Computed values

F3LiMg (Pm-3m, No. 221) by PBE => heat of formation -2.74 eV/atom
HfCl4 (P2/c) by LDA => volume per atom 24.7 Å³ per atom; vs measured: volume 27.35 Å³/atom (diffraction)
CoCuNi (P3m1, No. 156), uniaxial [1-100] strain of -2% by PBE => electronic DOS in a window of about ±0.2 eV centered on the Fermi energy 1.114 states/eV per atom, Fermi-surface average of v_F 2.927 10⁵ m/s, electron spin polarization in an energy window around E_F -68.92 %, largest atomic spin magnetic moment 1.647 μB, total energy per atom referenced to zero strain 2.945 meV per atom, σ (uniaxial, tension positive) -4.327 GPa
OTaTe (Pmn2_1, No. 31) by PBEsol => calculated density 10.18 g/cm^3, average distance from each atom to its closest neighbor 2.292 Å, unit-cell edge length a 3.547 Å, unit-cell parameter b 5.335 Å, lattice parameter c 5.594 Å, ⟨d_NN⟩ (Te site, 3-fold coordination) 2.857 Å
Al2AsSb (P-4m2, No. 115) by PBEsol (remark: without LO-TO splitting) => highest phonon wavenumber at q = 0 (without LO–TO splitting) 355 cm^-1
ZrSi3O8 (R3m), at 2 GPa by revPBE => calculated energy band gap 4.66 eV
SnSi5Ge6 (Cm), +1% uniaxial strain along [010] by MACE-MPA-0 (machine-learned potential) => volume per atom 22.9 Å³ per atom
S3Sb2 (R-3m, No. 166), +1.5% equibiaxial strain in (0001) by PBE+D3(BJ) => calculated smallest valence-to-conduction band gap at the same k-point 0.149 eV; vs measured: unstrained S3Sb2 (Pnma): smallest direct gap 1.72 eV (single crystal, optical absorption)
CCrNTi (P4/mmm, No. 123), uniaxial [100] strain of -3% by PET-OMat-S (machine-learned potential) (remark: not the ground state) => volume per atom 9.4 Å³ per atom
tetragonal Ru2Si3, uniaxial [001] strain of -3% by PBEsol => unit-cell edge length a 5.599 Å, lattice parameter c 8.580 Å, calculated density 7.072 g/cm^3, average distance from each atom to its closest neighbor 2.313 Å, min. Ru–1NN distance 2.289 Å, distance from Ru to its farthest first-shell neighbor 3.018 Å; vs measured: unstrained Ru2Si3 (tetragonal, P-4c2): density 6.83 g/cm³; unstrained Ru2Si3 (P-4c2): a = 5.526, c = 8.823 Å (diffraction)
anti-Ruddlesden-Popper Sr4Sb2O (I4/mmm) by HSE06@PBE => calculated smallest valence-to-conduction band gap at the same k-point 1.818 eV
Co6Nb7 (R-3m, No. 166), +1.5% equibiaxial strain in (0001) by PET-OMat-S (machine-learned potential) => total energy per atom referenced to zero strain 5.877 meV per atom, average of the two in-plane principal stresses (tension taken as positive) 4.332 GPa
BiTe (P-3m1), -0.8% biaxial strain in the (0001) plane by PBE+D3(BJ) => volume per atom 33.4 Å³ per atom; vs measured: unstrained BiTe (P-3m1): volume 33.89 Å³/atom (diffraction)
C15 Al2Sc (Fd-3m, No. 227), at 3 GPa by PBE => volume per atom 17.6 Å³ per atom
NaGaSeTe (R3m), on the lattice of InGaSeTe by LDA => electronic DOS in a window of about ±0.2 eV centered on the Fermi energy 0.715 states/eV per atom, Fermi-surface average of v_F 2.451 10⁵ m/s
LiSScTe (Pmm2, No. 25) by BLYP => calculated smallest valence-to-conduction band gap at the same k-point 0.333 eV